## GaAs
AFQMC results
cohesive energy E_c: 3.397 eV atom⁻¹
observed: cohesive energy 3.25 eV per atom (zincblende)

## PdMg2H4 (space group I4/mmm, #139)
PBEsol results
elastic constant C33: 188.4 GPa
elastic constant C44: 41.18 GPa
VRH Poisson's ratio: 0.270
polycrystalline longitudinal sound velocity: 5.649 km/s
polycrystalline transverse sound velocity: 3.170 km/s
elastic-constant Debye temperature T_D: 506.0 K

## GeSn6C (space group P3m1, #156), (0001)-plane biaxial strain: +2.4%, cell clamped out of plane
PBEsol results
remark: without LO-TO splitting
highest optical phonon frequency at Γ: 499 cm⁻¹

## Au8TiZr (space group P4/m, #83)
LDA results
remark: doubtful: it includes the strain energy of another functional's geometry
mixing enthalpy with respect to I4/m TiAu4 and I4/m ZrAu4: 1.051 meV per atom

## Al2CuIr (space group Cmme, #67)
r²SCAN results
ΔE_f: -0.7 eV atom⁻¹

## Cd2SiGeP4 (space group I-4)
PBEsol results
polycrystalline longitudinal sound velocity: 5.468 km/s
polycrystalline transverse sound velocity: 2.985 km/s
elastic-constant Debye temperature T_D: 356.2 K

## zincblende HgSe, (110)-plane biaxial strain: +2%, cell clamped out of plane
PBEsol+D3 results
elastic strain energy: 7.376 meV per atom
average in-plane stress (tensile positive): 2.255 GPa

## AlInAu2Te4 (space group I-4, #82)
PET-OMat-S+D3(BJ) (machine-learned potential) results
ΔE_f: -0.2 eV atom⁻¹

## InAg2BSe4 (space group I-4, #82)
HSE06 results
theoretical energy band gap: 1.5 eV

## RbTaF6 (space group Fm-3m), +2% uniaxial strain along [111]
PBEsol results
static ε_r: 4

## MgVO3 (space group Cmcm)
HISS results
remark: without LO-TO splitting
highest optical phonon frequency at Γ: 1047 cm⁻¹

## ZnSe, +1.5% [110] uniaxial strain
HSEsol results
theoretical direct gap E_g,dir: 2.213 eV
observed: unstrained ZnSe (F-43m): band gap 2.67 eV (300 K, direct)

## Cd3HgSTe3 (space group P3m1)
PBEsol results
bulk modulus B: 44 GPa

## LiCu3TiS4 (space group P-43m)
HSE06 results
theoretical density: 3.687 g/cc
average nearest-neighbour interatomic distance: 2.322 angstrom
lattice constant a: 5.521 angstrom
average nearest-neighbor distance at the 5-coordinate S site: 2.368 angstrom
observed: a = 5.506 Å (single crystal, 293 K, single-crystal X-ray diffraction)

## AgAlSe2 (space group P-4m2), +2.4% biaxial strain in the (001) plane, other dimensions held
HSE06 results
theoretical direct gap E_g,dir: 1.663 eV
observed: unstrained AgAlSe2 (chalcopyrite, I-42d): band gap 2.55 eV

## LaZnGa2 (space group R-3m)
PBEsol results
elastic constant C13: 48.22 GPa
elastic constant C33: 103.2 GPa
elastic constant C44: 58.93 GPa
direction-averaged Drude plasma frequency: 4.093 eV
Drude plasma frequency for light polarized in the basal plane: 4.139 eV
intraband plasma frequency ω_p (E ∥ c): 3.997 eV